DFT results

r2SCAN+rVV10 run on Th₂SbN₂ in I4/mmm, #139 finished: volume = 22.6 Å³/atom; vs observed: volume 22.25 Å³/atom (diffraction)
r2SCAN+rVV10 run on AuIn₃O₆ in C2/m, #12 finished: volume = 14.1 Å³/atom
r2SCAN+rVV10 run on Sc5GeSe5 in C2/m finished: volume = 21.9 Å³/atom
DFT-HSE06 run on Ca₄Ta₂O₉ in P3̄c1, #165 finished: volume = 13.5 Å³/atom
DFT-r2SCAN run on Fe₆Ga in R3̄m, #166 finished: volume = 11.9 Å³/atom
DFT-r2SCAN run on CaAs₂O₆ in P6₃/mcm, #193 finished: volume = 11.6 Å³/atom
r2SCAN+U run on PbCuAsO₄ in P1̄, #2 finished: volume = 15.4 Å³/atom
DFT-r2SCAN run on ErZnAl in P6₃/mmc, #194 finished: volume = 19.9 Å³/atom
DFT-r2SCAN run on cubic Laves phase ZrFe₂ finished: volume = 14.9 Å³/atom; vs observed: volume 14.83 Å³/atom (diffraction)
DFT-HSE06 run on Sc₂OSe₂ in C2/m, #12 finished: volume = 20.3 Å³/atom
DFT-r2SCAN run on UNi₂Si₂ in I4/mmm, #139 finished: volume = 14.9 Å³/atom; vs observed: volume 15.01 Å³/atom (diffraction)
DFT-r2SCAN run on Y₄As₃ in R3̄m, #166 finished: volume = 26.8 Å³/atom
DFT-r2SCAN run on Pd5Al3 in Pbam finished: volume = 14.3 Å³/atom
DFT-r2SCAN run on ferroelectric LiNbO₃ finished: volume = 10.6 Å³/atom; vs observed: volume 10.62 Å³/atom (diffraction)
DFT-r2SCAN run on Y₂FeSbO₇ in Imma, #74 finished: volume = 12.2 Å³/atom
r2SCAN+U run on CrP₂O₇ in P2₁/c, #14 finished: volume = 12.2 Å³/atom